Calculated properties

MnP-type PdSi (space group Pnma), -3.6% uniaxial strain along [001]
functional: MS0
calculated E_gap: 0.00 eV
observed: unstrained PdSi (B31, Pnma): band gap 0 eV (a metal, no gap)

MgCd3S2Se2 (space group R3m), at 4.5 GPa
functional: DFT-r2SCAN
lowest optical phonon frequency at Γ (imaginary shown as negative): 21.06 cm⁻¹
ε∞ (isotropic average): 5.429
orientationally averaged refractive index in the long-wavelength limit: 2.330

GeN (space group Pnnm, no. 58)
functional: r²SCAN+D3(BJ)
ΔHf: -0.07 eV per atom

In2AgSrGe (space group I4mm, no. 107)
functional: DFT-r2SCAN
density ρ: 6.652 g cm⁻³
average nearest-neighbor distance: 2.836 Å
cell length a: 4.542 Å
cell parameter along the c axis: 12.05 Å
mean distance d_avg of the 5 nearest atoms from the Ag site: 2.766 Å

Ra2SeF2 (space group I4/mmm)
functional: DFT-r2SCAN
cell length a: 4.322 Å
cell parameter along the c axis: 14.26 Å
density ρ: 7.092 g cm⁻³
average nearest-neighbor distance: 2.893 Å

BiSbAlS4Br (space group Cm, no. 8)
functional: HSE06+D3(BJ)
calculated minimum direct band gap: 2.197 eV

V2CdZnCu2O8 (space group C2/m, no. 12)
functional: r²SCAN+D3(BJ)-ATM
remark: doubtful
ε∞ (isotropic average): 6.145
orientationally averaged refractive index in the long-wavelength limit: 2.479

Mg3CdTeSSe2 (space group Amm2, no. 38)
functional: r²SCAN+rVV10+SOC
remark: doubtful: it includes the strain energy of another functional's geometry
ΔHf: -1.20 eV per atom

MoHfZr (space group I4mm, no. 107)
functional: MACE-MPA-0 (machine-learned potential)
lowest optical phonon frequency at Γ (imaginary shown as negative): 92.07 cm⁻¹

GaTi2O (space group R3m, no. 160)
functional: LAK
N(E) within ~0.2 eV of EF: 0.672 states/eV per atom
⟨vF⟩: 2.188 10⁵ m/s

NbHf2C3 (space group P-3m1, no. 164)
functional: MS-B86bl
ΔHf: -0.88 eV per atom

Ga2Al4N3As3 (space group Cm)
functional: PET-MAD-S 1.6 (machine-learned potential)
lowest optical phonon frequency at Γ (imaginary shown as negative): 70.87 cm⁻¹

NbTiN2 (space group Pmc21)
functional: DFT-r2SCAN
electron-phonon interaction constant lambda: 0.574
electronic mean free path ℓ at 300 K: 2.651 nm

InTe (space group P-3m1, no. 164)
functional: PET-MAD-S 1.6+D3(BJ) (machine-learned potential)
lowest optical phonon frequency at Γ (imaginary shown as negative): 32.86 cm⁻¹

RuSr2H6 (space group Fm-3m, no. 225)
functional: PET-MAD-S 1.6+D3(BJ) (machine-learned potential)
volume per atom: 11.9 Å³ per atom
observed: volume 12.19 Å³/atom (diffraction)

PbMgSe2 (space group Pmn21, no. 31)
functional: DFT-PBEsol
volume per atom: 26.2 Å³ per atom

NiS2 (space group Pa-3, no. 205), fixed AgS2 cell
functional: r²SCAN+SOC
maximum atom-resolved spin moment: 1.506 μ_B
maximum absolute local orbital moment: 0.087 μ_B
observed: unstrained NiS2 (pyrite, Pa-3): ordered moment 1.2 μB (for Ni, antiferromagnetic moment)

RuCoPbO6 (space group P312), at 8 GPa
functional: DFT-PBEsol
remark: doubtful; without LO-TO splitting
highest Γ-point phonon frequency: 670 cm⁻¹

BaHOBr (space group P63mc)
functional: DFT-r2SCAN
remark: without LO-TO splitting
highest Γ-point phonon frequency: 3749 cm⁻¹

MgSiPAs (space group I212121, no. 24)
functional: PET-OMAD-S (machine-learned potential)
lowest optical phonon frequency at Γ (imaginary shown as negative): 86.39 cm⁻¹

ZnMoNbTi (space group P4mm, no. 99), -2% uniaxial deformation along [001]
functional: PET-OMat-S (machine-learned potential)
remark: without LO-TO splitting
highest Γ-point phonon frequency: 266 cm⁻¹

Bi3AgS6 (space group P-1, no. 2), -1.6% uniaxial deformation along [010]
functional: optPBE-vdW
lowest optical phonon frequency at Γ (imaginary shown as negative): 29.82 cm⁻¹

Al4Zn3Y (space group P4/mmm, no. 123)
functional: PET-MAD-S 1.6 (machine-learned potential)
remark: without LO-TO splitting
highest Γ-point phonon frequency: 316 cm⁻¹

In3CuAs2Se2 (space group P-4m2, no. 115)
functional: DFT (LDA)
volume per atom: 25.3 Å³ per atom